S5SbTa (#107)
functional: r2SCAN meta-GGA
mean atomic volume: 34 A^3/atom

W4Cr3 (C2/m)
functional: DFT (PBEsol)
mean atomic volume: 14 A^3/atom

Cr3Ge2 (P-6m2)
functional: r2SCAN meta-GGA
mean atomic volume: 14 A^3/atom

Hf4S2Se8Zr (#164), at 1.5 GPa
functional: PBE+D3(BJ)
mean atomic volume: 23 A^3/atom

AlIn7N8 (#6), (001) biaxial strain, ε = +0.5%
functional: PET-OMAD-S (machine-learned potential)
mean atomic volume: 15 A^3/atom

Ni (Fm-3m)
functional: DFT-LDA
mean atomic volume: 10 A^3/atom
measured: volume = 10.94 Å³/atom (diffraction)

Ge2MgN4Sn (#8), at 10 GPa
functional: r2SCAN meta-GGA
mean atomic volume: 12 A^3/atom

InN4Sc3 (#12), (001) biaxial strain, ε = -3%
functional: PET-MAD-S 1.6 (machine-learned potential)
mean atomic volume: 11 A^3/atom

O4PbSi (#109)
functional: PBE+D3(BJ)
mean atomic volume: 11 A^3/atom

AsIn7P6 (#160)
functional: DFT-LDA
mean atomic volume: 25 A^3/atom

AsGa2P (#6)
functional: DFT-LDA
mean atomic volume: 21 A^3/atom

zinc blende ZnS
functional: DFT-LDA
mean atomic volume: 19 A^3/atom
measured: volume = 19.78 Å³/atom (diffraction)

InN5Sc2Y2 (#107), (001) biaxial strain, ε = +1%
functional: MACE-MPA-0 (machine-learned potential)
mean atomic volume: 13 A^3/atom

GeN8Si2Sn3 (#6), (001) biaxial strain, ε = +3%
functional: MACE-MPA-0 (machine-learned potential)
mean atomic volume: 14 A^3/atom

beta-AgLi (#221)
functional: DFT (PBEsol)
mean atomic volume: 15 A^3/atom
measured: volume = 15.90 Å³/atom (diffraction)

paraelectric lithium niobate (#167)
functional: DFT-LDA
mean atomic volume: 10 A^3/atom
measured: volume = 10.29 Å³/atom (diffraction)

A-gadolinium oxide
functional: DFT (PBEsol)
mean atomic volume: 14 A^3/atom
measured: Gd2O3 (Ia-3): volume = 15.80 Å³/atom (293 K, diffraction)

HfN (P63/mmc), +2.4% uniaxial strain along [0001]
functional: r2SCAN meta-GGA
mean atomic volume: 12 A^3/atom
measured: unstrained HfN (Fm-3m): volume = 11.53 Å³/atom (diffraction)

Ga2MnSi (Fm-3m)
functional: DFT (PBEsol)
remark: not the ground state
mean atomic volume: 15 A^3/atom

LuNa3O8V2 (#14)
functional: PBE+U
mean atomic volume: 14 A^3/atom

HgMg2Te4Zn (#160)
functional: DFT-LDA
mean atomic volume: 32 A^3/atom

Pb2SSe (R-3m)
functional: DFT (PBEsol)
mean atomic volume: 27 A^3/atom

wurtzite indium phosphide
functional: DFT (PBE)
mean atomic volume: 26 A^3/atom
measured: InP (F-43m): volume = 25.41 Å³/atom (diffraction)

Pt6Ta5Ti (#10), at 12 GPa
functional: PET-OMat-S (machine-learned potential)
mean atomic volume: 15 A^3/atom